| Crystal | Symmetry | Case | Method | Remark | Result | experiment |
|---|---|---|---|---|---|---|
| NiWMoAl | F-43m | - | PBEsol | - | calculated band-gap energy 0.0 eV | - |
| HfSiC2 | R3m | under biaxial strain of +2.4% in the (0001) plane | SCAN | doubtful | direction-averaged hole mass m_h (harmonic mean) 1.042 m0 | - |
| fluorite-type cobalt disilicide | - | +2% strain applied along the [110] axis | PBEsol | - | wavenumber of the lowest-lying optical phonon at the Brillouin zone centre (negative if imaginary) 321.2 cm-1; electron-phonon interaction constant lambda 0.390; electron mean free path at 300 K 10.35 nm | - |
| BaCu2Se2 | I4/mmm | - | PW91 | - | volume 22 Å^3/atom | volume 21.52 Å³/atom (diffraction) |